Computed values

## KCuHfS3 in Cmcm
HSE06 results
calculated band gap: 1.62 eV
expt.: band gap 1.7 eV (powder, diffuse reflectance)

## alpha-PbO2-type tin dioxide
HSE06 results
calculated band gap: 3.13 eV
expt.: SnO2 (Pbcn): band gap 3.74 eV (film, optical transmission)